formula; symmetry; system; theory; remark; result; experiment
ZrAl2CaO6; P4/mmm, #123; -; DFT-PBEsol; -; formation energy from the elements -3.06 eV atom⁻¹; -
Li3BiS3; R3c; at 20 GPa; HSE03; -; theoretical band gap 2.23 eV; -
GaTe; -; sheet, +6% biaxial strain in its plane; SevenNet-l3i5+D3(BJ) (machine-learned potential); -; "total energy per atom referenced to zero strain 50.72 meV per atom; avg. in-plane σ_2D (tension > 0) 3.403 N/m"; -
Al4NiRhRu2; R-3m, #166; -3% uniaxial strain along [0001]; DFT-PBE; -; mean atomic volume 12.9 Å³/atom; -
RbZn4As3; P4/mmm; -; PET-OMAD-S (machine-learned potential); -; mean atomic volume 21.7 Å³/atom; volume = 22.52 Å³/atom (200 K, diffraction)
AlMn2C2; Cmmm, #65; -; DFT-PBE; -; mean atomic volume 9.1 Å³/atom; -
AlGaInSb3; P3m1, #156; -; DFT-PBE; doubtful; "Voigt–Reuss–Hill shear modulus 22.26 GPa; Hill Young's modulus E_H 56.91 GPa; elastic stiffness constant C11 73.90 GPa; elastic stiffness constant C12 32.25 GPa; elastic stiffness constant C13 21.85 GPa; elastic stiffness constant C33 85.46 GPa"; -
SnGe3Si2N8; Pm, #6; +2.4% uniaxial strain along [100]; DFT-PBEsol; -; mean atomic volume 12.4 Å³/atom; -
Ti2ZrBa3O9; P4/mmm, #123; -3.6% biaxial strain in the (001) plane, other dimensions held; DFT-PBEsol; -; electron band mass 0.58 m_0; -
SiGe; P-6m2, #187; +1.6% biaxial strain in the (0001) plane; GFN1-xTB (tight binding); -; mean atomic volume 23.7 Å³/atom; -
Al4TeSeS2; P3m1; at 6 GPa; PBEsol+D3(BJ)+SOC; -; mean atomic volume 20.6 Å³/atom; -
rock salt hafnium(III) nitride; -; +1.2% biaxial strain in the (001) plane; DFT-PBEsol; -; "density of states within about 0.2 eV of the Fermi energy 0.303 states/eV per atom; average electron speed at the Fermi level 10.84 10⁵ m/s; total energy per atom referenced to zero strain 6.674 meV per atom; ⟨σ_∥⟩ (tension positive) 7.871 GPa"; -
Mo3W2Nb; C2/m, #12; +1.6% biaxial strain in the (010) plane, other dimensions held; DFT-PBEsol; -; "density of states within about 0.2 eV of the Fermi energy 0.471 states/eV per atom; total energy per atom referenced to zero strain 14.62 meV per atom; ⟨σ_∥⟩ (tension positive) 9.373 GPa"; -
Sc2Sb2Se3Te3; Cm, #8; -; SevenNet-0+D3(BJ) (machine-learned potential); without LO-TO splitting; highest Γ-point phonon frequency 226 cm-1; -
Si7Ge; P-43m, #215; -1.2% biaxial strain in the (001) plane; HSE06@PBE; -; theoretical band gap 0.86 eV; -
ZrO2; P42/nmc; -; DFT-PBE; doubtful: it includes the strain energy of another functional's geometry; energy relative to the P21/c phase 34.41 meV per atom; -
IrCoNi2Si8; R3m; at 6 GPa; DFT-PBEsol; -; "unit-cell parameter a 3.787 Å; lattice constant c 37.62 Å; volumetric mass density 6.327 g/cm3; mean nearest-neighbour distance 2.290 Å; ⟨d_NN⟩ (Ir site, 8-fold coordination) 2.410 Å"; -
SnO; Pmn21; -; optB86b-vdW; -; theoretical lowest direct bandgap 2.013 eV; SnO (P4/nmm): smallest direct gap = 2.5 eV
Al4P3As; Amm2, #38; +2.4% uniaxial strain along [010]; DFT-HSE06; -; theoretical lowest direct bandgap 2.038 eV; -
Al6Ga; C2/m, #12; -; DFT-PBEsol; doubtful: the k-mesh, or the interpolation on it, may be too coarse; density of states within about 0.2 eV of the Fermi energy 0.392 states/eV per atom; -
anatase titanium(IV) oxide; -; -2% uniaxial strain along [110]; DFT-PBEsol; without LO-TO splitting; highest Γ-point phonon frequency 642 cm-1; unstrained TiO2 (anatase, I41/amd): highest zone-centre phonon = 639 cm⁻¹ (powder, Raman)
AgCo3Ti2; R-3m, #166; -; EAM (force field); without LO-TO splitting; highest Γ-point phonon frequency 374 cm-1; -
NbSiC2; R3m; -; DFT-PBE; -; mean atomic volume 12.4 Å³/atom; -
V2Hf2CN3; C2/m, #12; -; DFT-PBE; -; density of states within about 0.2 eV of the Fermi energy 0.525 states/eV per atom; -
Al2GaScO6; R3, #146; -; DFT-PBEsol; -; m_h* (harmonic average over directions) 1.635 m_0; -
CoMo; R-3m, #166; -; DFT-PBEsol; -; "density of states within about 0.4 eV of the Fermi energy 1.149 states/eV per atom; maximum local spin moment 0.917 μ_B"; -
HfGe4SiN8; C2/m, #12; -2.25% uniaxial strain along [001]; PET-OMat-S (machine-learned potential); -; mean atomic volume 10.4 Å³/atom; -
TiCoCuAl; P4mm; +1.6% biaxial strain in the (001) plane; DFT-PBEsol; -; "density of states within about 0.2 eV of the Fermi energy 0.759 states/eV per atom; average electron speed at the Fermi level 2.868 10⁵ m/s; total energy per atom referenced to zero strain 3.553 meV per atom; ⟨σ_∥⟩ (tension positive) 2.712 GPa"; -
Cd2AgCCl; Imma, #74; Ima2 order; PET-OMAD-S (machine-learned potential); -; "Voigt–Reuss–Hill shear modulus 26.88 GPa; Hill Young's modulus E_H 72.75 GPa; maximum zone-centre vibrational frequency of the computational cell 516.6 cm-1; relative energy vs. P4mm ordering -6.879 meV per atom; Poisson's ratio (Voigt–Reuss–Hill average) 0.353; polycrystalline longitudinal sound velocity 4.089 km s⁻¹"; -
TiBa2Si2O8; P4bm, #100; +4.5% biaxial strain in the (001) plane, other dimensions held; DFT-PBE; -; "m_h* (harmonic average over directions) 2.973 m_0; total energy per atom referenced to zero strain 43.78 meV per atom; ⟨σ_∥⟩ (tension positive) 9.685 GPa"; -
TiMgN2; P3m1, #156; at 12 GPa; DFT-PBEsol; -; mean atomic volume 10.7 Å³/atom; -
Ga2Au2S3Se; Pm, #6; -; DFT-PBE; -; formation energy from the elements -0.18 eV atom⁻¹; -